[PBEsol] Sn2Al3RhSc3, (10-10)-oriented film, ~12 Å thick, indexed on the ordered crystal's axes: average DOS within approximately ±0.2 eV of the Fermi level = 0.548 states/eV per atom
[PBEsol] ScTa2Ga4, (101) film, about 13 Å thick (on the ordered crystal's own axes): WF = 4.58 eV
[r²SCAN+D3(BJ)-ATM] tetradymite-type Bi2Te2Se in R-3m: calculated widest band gap in the vicinity of the Fermi level = 0.609 eV, calculated E_LUMO − E_HOMO = 0.609 eV [expt.: band gap 0.26 eV (tetradymite, rhombohedral, powder, 300 K, diffuse reflectance FT-IR)]
[r2SCAN] (11-20)-oriented InCdAsS surface in R3m, film thickness 8.5 Å: IP = 5.67 eV
[SevenNet-l3i5 (machine-learned potential)] Zn4SSeTe2 in Amm2: elastic Debye temperature θD = 227.3 K
[HISS] Mg7YC8N16 in C2/m, middle impurity pair: calculated E_LUMO − E_HOMO = 2.574 eV
[HSE12s] GaRh3, (111)-oriented film, ~13 Å thick: WF = 4.90 eV
[PBEsol] VPd2Zn in P4/mmm: C13 = 151.6 GPa, C33 = 260.6 GPa, C44 = 109.1 GPa, VRH Poisson's ratio = 0.304, polycrystalline longitudinal sound velocity = 5.547 km s⁻¹, transverse sound velocity vt of the polycrystalline aggregate = 2.946 km s⁻¹
[PET-OMat-S+D3(BJ) (machine-learned potential)] MgI2 in P3m1, Te substituting for I (site 3 of 6), 1 in 24: substitutional energy = 2.17 eV
[LAK] AuAgCs2Te2 in P-6m2, Ba replacing Cs, 1 out of 8 (remark: doubtful: it includes the strain energy of another functional's geometry): substitutional energy = -0.17 eV
[HSE06] ordered Ta7W0.5Mo0.5 in P4/mmm, neutral interstitial H, 32-site supercell, all Δμ = 0 relative to the elemental phases (remark: doubtful: it includes the strain energy of another functional's geometry): formation enthalpy = -0.54 eV
[r2SCAN] Pd4Pt2Y2B in I4/mmm, neutral interstitial H, 36-atom simulation cell: average DOS within approximately ±0.4 eV of the Fermi level = 0.358 states/eV per atom
[HSE06] ordered AlP0.6As0.4, (010)-oriented film, ~8 Å thick ({110} of the parent cubic lattice), outermost As replaced by Sb: electron affinity (EA) = 4.16 eV
[r2SCAN] A15 Mo3Ge, Cu replacing Ge, 1 out of 8: average DOS within approximately ±0.4 eV of the Fermi level = 0.470 states/eV per atom
[r²SCAN+rVV10] IrTi3O in Cmcm, Pb replacing Ir, 1 out of 6 (remark: doubtful: it includes the strain energy of another functional's geometry): substitutional energy = 2.88 eV
[HSE12+SOC] YLaO2, (11-20)-oriented film, ~13 Å thick, indexed on the ordered crystal's axes: calculated bandgap = 0.00 eV
[PBEsol] delafossite silver aluminate in R-3m, Rh replacing Al, 1 out of 13: substitutional energy = 5.67 eV
[r2SCAN] AlNiCoZrLu in Pmm2: calculated bandgap = 0.00 eV
[HSE06] Cu3SbS4 in Pmn21, Cd substituting for Sb, 1 in 4: substitutional energy = 1.38 eV
[HSE06] Ni2PtMo in I-4m2: calculated bandgap = 0.00 eV
[mBEEF] TaSi2 (tantalum disilicide) in P3_112: average DOS within approximately ±0.4 eV of the Fermi level = 0.292 states/eV per atom
[HSE06] Cr2SrRb2O8 in R-3m (remark: doubtful): directionally averaged hole effective mass (harmonic mean) = 2.982 m_e
[PBEsol] cubic scandium nitride, neutral N-site vacancy, 32-atom simulation cell: average outward displacement of the defect's nearest neighbors = 0.073 Å, greatest distance moved by any host atom = 0.073 Å
[SOGGA] VWTa2S8 in Pmm2: magnetization M = 0.12 μB per atom